{"formula": "ZnSiO3", "sg": "R32", "xc": "LDA+U", "calculated band gap [eV]": 3.4}
{"formula": "ZnSnCdO3", "sg": "P4mm", "xc": "PBEsol+D3(BJ)", "calculated band gap [eV]": 0.2}
{"formula": "SiP2O7", "sg": "P6_3/m", "case": "+3% biaxial strain in the (0001) plane", "xc": "HSE06@PBE", "calculated band gap [eV]": 7.8}
{"formula": "ordered Zn0.5Cd0.5Sc2O4", "sg": "F-43m", "case": "on the lattice of ZnCdIn4O8", "xc": "LDA", "calculated band gap [eV]": 2.7}
{"formula": "MoCr4NbC6", "sg": "P-6m2", "case": "on the lattice of NbW4MoC6", "xc": "PBE", "calculated band gap [eV]": 0.0}
{"formula": "NbTaO5", "sg": "I4mm", "xc": "r2SCAN+rVV10", "calculated band gap [eV]": 1.7}
{"formula": "PtNbTe4", "sg": "P2/m", "case": "at 3 GPa", "xc": "r2SCAN+D3(BJ)", "calculated band gap [eV]": 0.0}
{"formula": "PtRh5B6", "sg": "R32", "case": "+1% biaxial strain in the (0001) plane", "xc": "PBEsol", "calculated band gap [eV]": 0.0}
{"formula": "CSiO4", "sg": "F-43m", "xc": "PBE", "calculated band gap [eV]": 5.8}
{"formula": "AlGa2N3", "sg": "P3m1", "case": "+1% biaxial strain in the (11-20) plane", "xc": "PBE", "calculated band gap [eV]": 2.3, "measured": "AlGa2N3 (alloy, P63mc): band gap = 4.09 eV (film, photoluminescence peak)"}
{"formula": "SnSi3O8", "sg": "P-4m2", "case": "at 6 GPa", "xc": "PBE", "calculated band gap [eV]": 3.7}
{"formula": "YbNaTe2", "sg": "R-3m", "xc": "WC", "calculated band gap [eV]": 0.0}